formula & space group & system & functional & remark & result & lab value \\
\hline
FePb$_2$TaO$_6$ & Fm$\bar{3}$m & at the lattice parameters of ScPb$_2$TaO$_6$ & PBEsol & - & maximum local spin moment 4.010 μB & unstrained FePb2TaO6 (alloy, R3m): ordered moment = 3.08 μB (for Fe, 10 K, neutron powder diffraction) \\
WTeSe$_6$ & - & freestanding sheet & PBEsol & - & average distance from each atom to its closest neighbor 2.466 Å; geometric thickness (center to center of the outermost atoms) 8.353 Å; lattice parameter a 4.972 Å; b 5.096 Å; avg. 1NN shell distance (Se site) 2.560 Å & - \\
ordered Hg$_{0.25}$Zn$_{0.75}$S & P3m1 & biaxially strained by -1.5% in the (0001) plane & HSE06@PBE & - & calculated lowest direct bandgap 1.692 eV & - \\
hcp cadmium metal & P6$_3$/mmc & - & PBE & doubtful & polarization-averaged intraband plasma energy 8.266 eV; direction-averaged ρλ 10.10 10⁻¹⁶ Ω m²; ρλ figure of merit for basal-plane transport 10.10 10⁻¹⁶ Ω m² & - \\
Cd$_2$In$_2$O$_5$ & P6$_3$/mmc & at the lattice parameters of Zn$_2$In$_2$O$_5$ & PBE & - & average distance from each atom to its closest neighbor 2.092 Å; mean Cd-site bond distance (CN = 4) 2.118 Å & - \\
Ta2MoVC4 & C2/m & +1% biaxial strain in the (001) plane & PBEsol & - & N(E) within ~0.2 eV of E$_F$ 0.399 states/eV per atom; strain energy per atom 3.962 meV/atom; average of the two in-plane principal stresses (tension taken as positive) 6.660 GPa & - \\
WVCN & P2/m & - & r2SCAN & - & formation enthalpy -0.53 eV/atom & - \\
AgSbHf$_2$O$_6$ & R3 & - & CHGNet 0.3.0 (machine-learned potential) & - & bulk modulus 89 GPa & - \\
ScPb$_2$BiO$_6$ & Fm$\bar{3}$m & at the lattice parameters of ScPb$_2$SbO$_6$ & HSE06 & - & calculated energy gap 3.73 eV & - \\
Sc$_6$GaC$_2$Bi & P4/mmm & - & PET-MAD-S 1.6 (machine-learned potential) & - & bulk modulus 97 GPa & - \\
PdCoSi$_2$ & P2$_1$/m & - & PET-OMat-S (machine-learned potential) & - & volume per atom 13.4 Å^3/atom & - \\
Sn$_3$Si$_2$GeO$_{12}$ & P2 & at 5 gigapascals & PBE & - & volume per atom 13.1 Å^3/atom & - \\
ilmenite-type magnesium metagermanate & R$\bar{3}$ & - & PBE & - & conduction-band effective mass 0.34 m0 & - \\
Ca3MgO4 & P4/mmm & - & LDA & - & bulk modulus 128 GPa & - \\
YScInN3 & Pm & - & PBE & - & volume per atom 13.2 Å^3/atom & - \\
Pb$_3$Ti$_2$SnO$_9$ & Pm & biaxially strained by +2% in the (001) plane & r2SCAN & - & calculated energy gap 2.51 eV & - \\
TiP-type zirconium monoarsenide & - & - & PBEsol & - & lattice parameter a 3.785 Å; unit-cell parameter c 12.84 Å; density 6.926 g/cc; average distance from each atom to its closest neighbor 2.680 Å; shortest Zr nearest-neighbor distance 2.648 Å & a = 3.8, c = 12.87 Å (hexagonal) \\
PbSnSTe & Pmmn & +1.2% uniaxial strain along [001] & PET-OMat-S (machine-learned potential) & - & lowest zone-center optical phonon frequency (negative if imaginary) -41.99 cm-1 & - \\
La$_3$Al & Pm$\bar{3}$m & - & r2SCAN & - & c$_{44}$ 24.70 GPa; Poisson's ratio (Voigt–Reuss–Hill average) 0.276; polycrystalline longitudinal sound velocity 3.333 km/s; aggregate shear-wave velocity V$_S$ 1.854 km/s; Debye characteristic temperature from elastic data 195.6 K & Debye temperature = 160 K (single crystal, calorimetric, T^3 term of the low-temperature heat capacity in 5 T) \\
aluminum (Al) & - & - & revPBE & - & N(E) within ~0.2 eV of E$_F$ 0.392 states/eV per atom; average Fermi velocity 14.93 10⁵ m/s; G$_{VRH}$ 31.49 GPa; aggregate Young's modulus Y (VRH) 83.10 GPa; c$_{11}$ 112.4 GPa; c$_{12}$ 58.77 GPa & shear modulus = 25 GPa (approximate), Young's modulus = 70 GPa (bulk), C11 = 108.2 GPa (single crystal, 293 K, isothermal), C12 = 61 GPa (fcc, single crystal) \\
Hg2O & Pn-3m & on the lattice of Ag2O & WC & - & lowest zone-center optical phonon frequency (negative if imaginary) -139.4 cm-1 & - \\
1T-TaS2 & P-3m1 & +1% uniaxial strain along [1-100] & PBE+D3(BJ) & - & lattice parameter a 3.351 Å; unit-cell parameter c 5.773 Å; density 7.289 g/cc; average distance from each atom to its closest neighbor 2.467 Å; minimum distance from Ta to its nearest neighbors 2.467 Å; distance from tantalum to the furthest atom in its first coordination sphere 2.471 Å & unstrained TaS2 (1s, P-3m1): density = 7.16 g/cm³ (x-ray); unstrained TaS2 (α, CdI2 type (C6), P-3m1): a = 3.346, c = 5.86 Å (X-ray diffraction) \\
Si2GeSn & R3m & - & PBEsol & - & N(E) within ~0.2 eV of E$_F$ 0.069 states/eV per atom & - \\
zirconium orthosilicate (ZrSiO$_4$) & P2$_1$/c & - & r2SCAN & - & volume per atom 10.1 Å^3/atom & ZrSiO4 (I41/amd): volume = 10.90 Å³/atom (diffraction) \\
Ag$_2$CuAl & I$\bar{4}$m2 & - & PBEsol & - & lattice parameter a 3.856 Å; unit-cell parameter c 7.994 Å; density 8.555 g/cc; average distance from each atom to its closest neighbor 2.727 Å & - \\
aluminum antimonide (AlSb) & Pmmn & biaxially strained by +1.6% in the (100) plane & PBEsol & - & lowest zone-center optical phonon frequency (negative if imaginary) 27.12 cm-1 & - \\
BiRuTi$_2$O$_6$ & R3 & - & SevenNet-l3i5 (machine-learned potential) & - & lowest zone-center optical phonon frequency (negative if imaginary) 57.38 cm-1 & - \\
RhNiAl$_2$ & P4/mmm & at 4.5 gigapascals & PBEsol & - & calculated energy gap 0.00 eV & - \\
wurtzite indium(III) arsenide & - & biaxially strained by -4.5% in the (0001) plane & PBE & - & lattice strain perpendicular to the (0001) planes 2.520 % & - \\
barium manganite (BaMnO$_3$) & P6$_3$mc & collinear AFM, moments changing sign from one (0001) plane to the next & PBE & - & maximum local spin moment 2.534 μB & BaMnO3 (P63/mmc): ordered moment = 1.31 μB (for Mn, 1.7 K, neutron powder diffraction) \\
InVSe$_4$ & Pmn2$_1$ & biaxially strained by +1.6% in the (001) plane & PBE+D3(BJ) & - & lattice parameter a 3.520 Å; b 6.846 Å; unit-cell parameter c 11.13 Å; density 5.962 g/cc; average distance from each atom to its closest neighbor 2.520 Å; minimum distance from V to its nearest neighbors 2.415 Å & - \\
Sc$_2$InAl$_3$Mg$_3$O$_{12}$ & Cm & biaxially strained by +0.5% in the (001) plane & PET-OMat-S (machine-learned potential) & - & strain energy per atom 0.472 meV/atom; average of the two in-plane principal stresses (tension taken as positive) 1.341 GPa & - \\